| Crystal | Space group | Case | Method | Remark | Result | experimental value |
|---|---|---|---|---|---|---|
| As2Se3 | P21/c | - | PBE+D3(BJ) | - | unit cell dimension a 4.067 Å; unit cell dimension b 9.697 Å; lattice parameter c 12.83 Å; ρ_calc 5.338 g cm⁻³; mean nearest-neighbour distance 2.442 Å; β (conventional cell) 108.0 ° | a = 4.284 Å (X-ray diffraction, on the paper's own axes), density = 4.85 g/cm³ (monoclinic, single crystal, 293 K) |
| ordered InSe0.5S0.5 | P-3m1 | 2D slab, 1-layer-thick film | HSE06@PBE | doubtful | ionization energy 6.5 eV | - |
| GeSi4 | Cm | Mg substituting for Si (site 1 of 8), 1 in 24 | PBE | doubtful: the moment doesn't fit the electron count, so bands are partly filled on this k-mesh | total spin magnetic moment of the cell 0.874 μB; maximum spin magnetic moment on a single atom 0.058 μB | - |
| 6H-SiC | P63mc | substitutional phosphorus on the silicon site (site 2 of 3), 1-in-24 replacement | HSE06 | - | computed largest E_g near the Fermi energy 2.568 eV; computed occupied-unoccupied gap 0.000 eV | undoped SiC (6H, P63mc): band gap = 3.0 eV (indirect) |
| ordered In0.5Al1.5O3 | R3 | - | r2SCAN | - | B_0 225 GPa | - |
| NbW2C2N | P3m1 | neutral missing tungsten atom (next to 3 C and 3 N), 24-site supercell, all Δμ = 0 relative to the elemental phases | SevenNet-l3i5 (machine-learned potential) | - | E_form 2.8 eV | - |
| zinc-blende ZnS | - | (1 1 0) facet, 3.8 Å thick | PET-OMat-S (machine-learned potential) | - | surface energy γ 0.3 J m⁻² | - |
| TeO2 | P43212 | neutral missing tellurium atom, supercell of 24 atoms | PBE+D3 | doubtful | computed largest E_g near the Fermi energy 1.054 eV | undoped TeO2 (α, P41212): optical gap = 3.75 eV |
| Ru | - | (10-10) facet, 18.8 Å thick | RPBE | - | DOS within ~0.2 eV of E_F 1.113 states/eV per atom | - |
| TiAlC2 | R-3m | neutral antisite aluminum on the titanium sublattice, supercell of 28 atoms | PBE | - | DOS within ~0.4 eV of E_F 0.441 states/eV per atom | - |
| ordered Cd0.25Hg0.5Zn0.25S | Cm | (0 1 0) facet, 8.2 Å thick | PBE+D4 | - | ionization energy 5.9 eV | - |
| Hf5Zr | P-6m2 | - | PET-MAD-S 1.6 (machine-learned potential) | - | C44 38.52 GPa | - |
| Ba4Nb2O9 | P63/m | substitutional lead on the barium site (site 3 of 3), 1-in-8 replacement | LAK | - | computed largest E_g near the Fermi energy 3.454 eV; computed occupied-unoccupied gap 3.454 eV | - |
| Li3AgAuF5 | Imm2 | - | PET-MAD-S 1.6 (machine-learned potential) | - | V/N 11 A^3/atom | - |
| Pt3Ni5Si4 | P3m1 | - | PW91 | - | DOS within ~0.4 eV of E_F 0.419 states/eV per atom | - |
| NbW3SSe7 | P3m1 | neutral Se vacancy (site 6 of 7), 36-atom cell | rev-vdW-DF2 | - | DOS within ~0.4 eV of E_F 0.236 states/eV per atom | - |